Simulation summary

HSE06 gives Cd4Hg2SeSTe4 [C222] (-0.5% biaxial strain in the (001) plane) a lattice parameter a of 6.366 Å, a b-axis lattice constant of 18.95 Å, a lattice parameter c of 6.441 Å, a crystallographic density Dx of 6.293 g/cc, an average nearest-neighbor distance of 2.716 Å and a shortest center-to-vertex distance in the Se coordination polyhedron of 2.704 Å. PBEsol gives SrY2Cl8 [P4/mmm] a hole effective mass mh* harmonically averaged over directions of 1.107 m0. r2SCAN gives FePt6In [P4/mmm] an E_form of -0.36 eV atom⁻¹. B3LYP predicts that SnTiBr6 [Fm-3m] has a strong optical absorption onset E_onset at 10 μm⁻¹ of 2.975 eV, a reflectivity R(λ = 589 nm) of 19.15 %, a refractive index at 589 nm of 2.557, an optical extinction coefficient at a wavelength of 589 nm of 0.000, a refractive index at 193 nm of 1.036 and an optical extinction coefficient at a wavelength of 193 nm of 0.918. PET-OMat-S (machine-learned potential) predicts that Mg3MnO4 [Pmmm] (-0.8% biaxial strain in the (010) plane) has an energy relative to the unstrained structure of 1.090 meV per atom and an avg. in-plane stress (+ = tension) of -2.223 GPa. PBEsol predicts that CdHgZn2S4 [Pm] has an avg. NN distance at the S site (4 neighbors) of 2.431 Å. PBEsol gives ScMnPt4 [F-43m] a density of states within about 0.2 eV of the Fermi energy of 0.729 states/eV per atom, a spin polarisation near the Fermi level of -37.45 % and a maximum spin magnetic moment on a single atom of 4.086 μB. HSE06 predicts that PbTeO3 (lead tellurite) [P21/c] has a calculated band gap of 3.90 eV. HSE06 gives Ta6NiPt [Pm-3] a density of states within about 0.2 eV of the Fermi energy of 0.685 states/eV per atom. SevenNet-l3i5 (machine-learned potential) predicts that Pt2Mo-type VNi2 [Immm] has a V/N of 11.4 Å3/atom. When it is measured, the volume is 11.57 Å³/atom (diffraction). LDA predicts that Ta3Nb2CrC6 [P3m1] (-4.5% uniaxial strain along [1-100], other dimensions held) has a density of states within about 0.4 eV of the Fermi energy of 0.407 states/eV per atom, a spin polarisation near the Fermi level of 16.28 % and a maximum spin magnetic moment on a single atom of 1.262 μB. PBEsol predicts that CuNbMo14 [Cmmm] (at 6 GPa) has a density of states within about 0.4 eV of the Fermi energy of 0.674 states/eV per atom.